Computed values

We ran DFT (r2SCAN) on cubic ordered Hf$_{0.75}$Zr$_{0.25}$N (#221) and found that its incompressibility is 285 GPa.

We ran DFT (r2SCAN) on PbIrPAs (P3m1) (-1% biaxial strain in the (0001) plane) and found that its density of states within about 0.2 eV of the Fermi energy is 0.393 states/eV per atom, its average Fermi velocity is 6.940 10⁵ m/s, its strain energy E$_{s}$ is 2.872 meV atom⁻¹ and its average in-plane stress (tensile positive) is -1.746 GPa.

When a 2D sheet of Hf$_{2}$ZrSe$_{6}$ is calculated with DFT (PBEsol), the electron effective mass is 0.31 m_0.

We ran DFT (LDA) on trigonal VPt$_{2}$S$_{3}$Se$_{3}$ (#156) and found that its magnetic moment is 0.13 μB/atom.

When tetragonal ZrCuPb$_{2}$ (#129) is calculated with DFT (r2SCAN), the density of states within about 0.2 eV of the Fermi energy is 0.486 states/eV per atom.

When tetragonal Rb$_{2}$CaH$_{2}$Cl$_{2}$ (#123) is calculated with DFT (LDA), the formation energy from the elements is -1.54 eV atom⁻¹.

We ran HSE06@PBE on tetragonal ordered AlP$_{0.5}$As$_{0.5}$ (#115) (biaxial ε$_{∥}$ = +2.4%, (001) plane) and found that its theoretical band gap E$_{g}$ is 1.95 eV.

When In2Ga2Se3Te (P3m1) is calculated with DFT (LDA), the average volume per atom is 26.9 A^3/atom.

When monoclinic Ga$_{5}$SbP$_{4}$As$_{2}$ (#8) (in the Ga$_{5}$AlP$_{4}$As$_{2}$ lattice) is calculated with revPBE+D3(BJ), the theoretical band gap E$_{g}$ is 0.00 eV.

When MgCd2ZnS4 (P3m1) (-1.2% uniaxial strain along [11-20]) is calculated with DFT (PBE), the strain energy E$_{s}$ is 0.522 meV atom⁻¹ and the uniaxial tensile stress (negative in compression) is -0.625 GPa.

We ran DFT (PBEsol) on rhombohedral ZnGeN$_{2}$ (zinc germanium dinitride) (#160) (-2% axial strain in the [0001] direction) (remark: without LO-TO splitting) and found that its maximum zone-center phonon frequency (no LO-TO splitting) is 779 cm-1. Experimentally, unstrained ZnGeN2 (Pna21) has a highest zone-centre phonon of 785.9 cm⁻¹ (single crystal, polarized micro-Raman).

We ran DFT (PBEsol) on hexagonal ReBC (#186) and found that its density of states within about 0.2 eV of the Fermi energy is 0.242 states/eV per atom.

We ran DFT (PBEsol) on Cr2NbN3 (Immm) and found that its average volume per atom is 9.2 A^3/atom.

We ran MACE-MPA-0 (machine-learned potential) on trigonal LaScO$_{3}$ (lanthanum scandium oxide) (#156) (remark: without LO-TO splitting) and found that its maximum zone-center phonon frequency (no LO-TO splitting) is 560 cm-1.

We ran r2SCAN+D3(BJ) on BiSbS3 (R3m) and found that its G$_{VRH}$ is 22.19 GPa, its Young's modulus (Voigt–Reuss–Hill average) is 55.35 GPa, its second-order elastic constant C$_{11}$ is 98.16 GPa, its second-order elastic constant C$_{12}$ is 29.93 GPa and its second-order elastic constant C$_{13}$ is 18.69 GPa.

We ran DFT (PBEsol) on a 2D sheet of MoSe$_{2}$ (molybdenum(IV) selenide) (biaxial strain ε$_{∥}$ = +0.5%) and found that its E$_{vac}$ − E$_{CBM}$ is 3.85 eV.

When SrZn2Sb2 (P-3m1) is calculated with DFT (PBEsol) (remark: doubtful), the density of states within about 0.2 eV of the Fermi energy is 0.030 states/eV per atom.

We ran optB88-vdW on rock-salt zinc monosulfide and found that its density of states within about 0.2 eV of the Fermi energy is 0.103 states/eV per atom.

We ran PW91 on B2 CoFe (#221) (at 7.5 GPa) and found that its magnetic moment is 2.24 μB/atom. Measurements on CoFe (Pm-3m) at ambient pressure find a saturation moment per atom of 2.4 μB (nearly complete atomic order).

We ran PET-MAD-S 1.6 (machine-learned potential) on cubic strontium magnesium tungstate (biaxial ε$_{∥}$ = +1.2%, (001) plane) and found that its strain energy E$_{s}$ is 2.983 meV atom⁻¹ and its average in-plane stress (tensile positive) is 3.195 GPa.

We ran DFT (r2SCAN) on HfZr2Nb2N5 (R3m) (-1% uniaxial strain along [0001]) and found that its average volume per atom is 11.4 A^3/atom.

We ran DFT (r2SCAN) on Sc3InAlN5 (R3m) (+3% biaxial strain in the (0001) plane) and found that its harmonic mean of the directional hole effective masses is 0.637 m_0, its strain energy E$_{s}$ is 29.11 meV atom⁻¹ and its average in-plane stress (tensile positive) is 13.60 GPa.

When SnCuO2 (P4mm) is calculated with r2SCAN+D3(BJ), the average volume per atom is 16.0 A^3/atom.

We ran vdW-DF-cx on hexagonal NbFeB (#189) (remark: doubtful) and found that its maximum local spin moment is 0.088 Bohr magnetons.